{"compound": "CdGa2O4", "space_group": "P-42m", "method": "r²SCAN", "G_VRH [GPa]": 30.69, "isotropic Young's modulus in the Voigt–Reuss–Hill (VRH) scheme [GPa]": 83.60, "elastic stiffness constant C11 [GPa]": 119.3, "elastic stiffness constant C12 [GPa]": 102.6, "elastic stiffness constant C13 [GPa]": 75.70}
{"compound": "hexagonal Co3Cu", "space_group": "P-6m2", "method": "PET-OMat-S (machine-learned potential)", "G_VRH [GPa]": 76.36, "isotropic Young's modulus in the Voigt–Reuss–Hill (VRH) scheme [GPa]": 199.5, "elastic stiffness constant C11 [GPa]": 294.6, "elastic stiffness constant C12 [GPa]": 138.7, "elastic stiffness constant C13 [GPa]": 91.89, "elastic stiffness constant C33 [GPa]": 313.3}
{"compound": "tetragonal Pd3NiAu2", "space_group": "P4/mmm", "method": "EAM (force field)", "G_VRH [GPa]": 39.34, "isotropic Young's modulus in the Voigt–Reuss–Hill (VRH) scheme [GPa]": 109.6, "elastic stiffness constant C11 [GPa]": 234.0, "elastic stiffness constant C12 [GPa]": 124.0, "elastic stiffness constant C13 [GPa]": 157.2, "elastic stiffness constant C33 [GPa]": 186.9}
{"compound": "orthorhombic Ba2HfOS3", "space_group": "Immm", "method": "SevenNet-0+D3(BJ) (machine-learned potential)", "G_VRH [GPa]": 34.53, "isotropic Young's modulus in the Voigt–Reuss–Hill (VRH) scheme [GPa]": 89.94, "ν_VRH": 0.302, "isotropic aggregate VP [km s⁻¹]": 4.647, "aggregate shear-wave velocity VS [km s⁻¹]": 2.473, "θD from the mean sound velocity [K]": 286.2}
{"compound": "orthorhombic V3Co4Ge4", "space_group": "Immm", "method": "PET-OMat-S (machine-learned potential)", "G_VRH [GPa]": 60.10, "isotropic Young's modulus in the Voigt–Reuss–Hill (VRH) scheme [GPa]": 160.8, "ν_VRH": 0.338, "isotropic aggregate VP [km s⁻¹]": 5.637, "aggregate shear-wave velocity VS [km s⁻¹]": 2.788, "θD from the mean sound velocity [K]": 393.7}
{"compound": "monoclinic InAlTeSe2", "space_group": "Cm", "method": "PET-OMat-S+D3(BJ) (machine-learned potential)", "G_VRH [GPa]": 13.63, "isotropic Young's modulus in the Voigt–Reuss–Hill (VRH) scheme [GPa]": 35.53, "ν_VRH": 0.304}
{"compound": "altaite (lead telluride)", "method": "LDA", "G_VRH [GPa]": 29.87, "isotropic Young's modulus in the Voigt–Reuss–Hill (VRH) scheme [GPa]": 74.52, "elastic stiffness constant C11 [GPa]": 139.1, "elastic stiffness constant C12 [GPa]": 4.21, "elastic stiffness constant C44 [GPa]": 16.07, "ν_VRH": 0.247, "lab value": "shear modulus = 22 GPa (cubic, polycrystal, 293 K, isotropic average from single-crystal data), Young's modulus = 56 GPa (cubic, polycrystal, 293 K), C11 = 107.5 GPa (single crystal), C12 = 7 GPa (single crystal, 300 K), C44 = 13.43 GPa (altaite, 298 K), Poisson's ratio = 0.256 (isotropic average of measured elastic constants)"}
{"compound": "trigonal CdPtF6", "space_group": "P-31c", "method": "PBEsol", "G_VRH [GPa]": 15.35, "isotropic Young's modulus in the Voigt–Reuss–Hill (VRH) scheme [GPa]": 39.58, "elastic stiffness constant C11 [GPa]": 41.08, "elastic stiffness constant C12 [GPa]": 19.04, "elastic stiffness constant C13 [GPa]": 28.01}